DFT results

| crystal | symmetry | system | experimental value | method | remark | result |
|---|---|---|---|---|---|---|
| FeCoNi3 | P4/mmm, No. 123 | - | - | r²SCAN | - | formation enthalpy -0.09 eV per atom |
| ordered Ga0.5Al0.5N | P3m1, No. 156 | - | - | r²SCAN | - | compression modulus 204 GPa |
| LaSI | Pbca | - | - | r²SCAN | - | volume 32.5 Å³ per atom |
| Ni5Ir4 | I4/mmm, No. 139 | - | - | r²SCAN | - | mass per unit volume 15.89 g/cc; signed distance to the hull of all other phases (positive above) 34 meV/atom; cohesive energy of the solid 5.74 eV per atom; electronic density of states at the Fermi level N(E_F) 1.08 per eV per atom |
| HgCd2TeSe2 | Cmc2_1, No. 36 | - | - | r²SCAN+rVV10 | - | modulus of rigidity 13 GPa; elastic modulus 37 GPa |
| Ta2Te3 | C2/m, No. 12 | - | - | DFT-LDA | - | modulus of rigidity 28 GPa; elastic modulus 69 GPa |
| Sc5MgIn3 | P63/mcm | - | - | r²SCAN | - | mass per unit volume 4.82 g/cc; signed distance to the hull of all other phases (positive above) -13 meV/atom; cohesive energy of the solid 3.68 eV per atom; electronic density of states at the Fermi level N(E_F) 0.62 per eV per atom |
| κ-Co3AlC | Pm-3m, No. 221 | (110) surface plane | - | r²SCAN | - | E_vac − E_F 4.49 eV |
| YSGG (YSGG) | - | - | - | HSE | - | calculated E_g 5.51 eV |
| HfTi2Ge | Cmcm, No. 63 | (010) surface plane | - | r²SCAN | - | E_vac − E_F 3.05 eV |
| DyHfN2 | R-3m, No. 166 | - | - | r²SCAN | - | mass per unit volume 11.93 g/cc; signed distance to the hull of all other phases (positive above) -21 meV/atom; electronic density of states at the Fermi level N(E_F) 0.21 per eV per atom |
| Ba9Sn3O2 | P-3m1 | - | - | r²SCAN | - | modulus of rigidity 20 GPa; elastic modulus 49 GPa |
| hafnium tungstate | P2_13, No. 198 | - | bulk modulus = 69 GPa (α, 298 K) | r²SCAN | - | compression modulus 102 GPa |
| Ag2CdSiTeS3 | Cm, No. 8 | Pd(Ag) center | - | r²SCAN, against HSE06's band edges | - | donor depth below E_c 1.18 eV; energy separation between the deepest defect level and the nearest band edge 0.45 eV; depth of the impurity acceptor level above the top of the valence band 1.05 eV |
| Al15Sn8MoO32 | P1 | - | - | HSE | - | calculated E_g 1.62 eV |
| D019 Fe3Sn | P63/mmc | (0001) surface, slab: large | - | RPBE | - | oxygen adsorption energy calculated with the RPBE functional -0.33 eV |
| strontium magnesium tungstate | I4/m, No. 87 | - | optical gap = 3.6 eV (at room temperature, from the onset of optical absorption) | HSE | - | calculated E_g^dir 4.50 eV |
| Y3Pd2Au3 | P-62m | (0001) surface | - | RPA, on RPBE's structures | - | CO adsorption energy E_ads calculated within the random-phase approximation (RPA) -1.79 eV |
| GeSi2Se6 | Fdd2 | - | - | r²SCAN+rVV10 | - | volume 28.0 Å³ per atom |
| Ti5Re24 | I-43m | - | - | r²SCAN | - | modulus of rigidity 99 GPa; elastic modulus 271 GPa |
| LiNi2O4 | Imma, No. 74 | - | - | HSE | the magnetic order is undecided | largest atomic magnetic moment 0.85 μ_B; magnetization 0.18 T; energy advantage of parallel spin alignment over the best alternative arrangement -1 meV per magnetic atom |
| cadmium orthoborate | P-1, No. 2 | (011) surface plane | - | r²SCAN | - | E_ads (CO, metal/metalloid ion site) -0.29 eV |
| Ca2Pt2Ga | C2/c | (11-1) surface | - | r²SCAN | - | E_vac − E_F 3.12 eV |
| lutetium oxysulfide | P-3m1, No. 164 | - | - | r²SCAN+rVV10 | - | compression modulus 141 GPa |